Computed values

Mg6Se5O (space group P31m)
functional: PBEsol
remark: doubtful
directional harmonic mean hole mass ⟨1/mh*⟩⁻¹: 0.589 mₑ

monoclinic VCu₂TeS₃ (space group Cm), +1.5% biaxial strain parallel to (001)
functional: r2SCAN+D3(BJ)
lattice parameter along the a axis: 7.648 Å
b lattice parameter: 7.967 Å
lattice constant c: 5.083 Å
ρ_calc: 4.321 g/cm3
average distance from each atom to its closest neighbor: 2.247 Å
shortest bond length from Te to its first coordination sphere: 2.546 Å

cubic SnCoMn₂ (space group F4̄3m), +1% biaxial strain parallel to (111)
functional: PBEsol
remark: doubtful
DOS near EF (about ±0.2 eV): 1.077 states/eV per atom
average Fermi velocity: 1.048 10⁵ m/s
electron spin polarization in an energy window around EF: 81.15 %
maximum local spin moment: 3.004 Bohr magnetons
strain-induced change in total energy: 2.508 meV/atom
average in-plane stress (tensile positive): 3.160 GPa

trigonal AlZnAu₂In (space group P3m1)
functional: r2SCAN
V/N: 19.3 Å³/atom

cubic PdPtTi₆ (space group Pm3̄)
functional: PET-OMAD-S (machine-learned potential)
polycrystalline longitudinal sound velocity: 5.364 km s⁻¹
transverse elastic wave velocity in the polycrystal: 2.845 km s⁻¹
θD from elastic constants: 379.7 K

hexagonal NbTaN₂ (space group P6̄)
functional: r2SCAN+SOC
theoretical E_gap: 0.00 eV

hexagonal vanadium diboride, uniaxial [0001] strain of -1.5%
functional: LDA
V/N: 7.4 Å³/atom
expt.: unstrained VB2 (P6/mmm): volume = 7.82 Å³/atom (diffraction)

orthorhombic AlInCdO₄ (space group Imma)
functional: r2SCAN
ρ_calc: 6.247 g/cm3
average distance from each atom to its closest neighbor: 2.003 Å
lattice parameter along the a axis: 6.002 Å
b lattice parameter: 6.358 Å
lattice constant c: 8.866 Å
average Cd-site bond length (4 nearest neighbors): 2.175 Å

tetragonal NbTl₂RbSe₄ (space group I4̄2m), at 3 gigapascals
functional: PBEsol
V/N: 27.8 Å³/atom

orthorhombic Zn₃MgS₂Te₂ (space group Amm2)
functional: mBJ
theoretical direct band gap: 2.225 eV

rhombohedral GaAu₂Sb (space group R3m)
functional: PBEsol
electron-phonon resistivity at 300 K: 15.9 μΩ cm

tetragonal Au₃CuAg₄Sb₄ (space group I4̄2m)
functional: PBEsol
V/N: 20.1 Å³/atom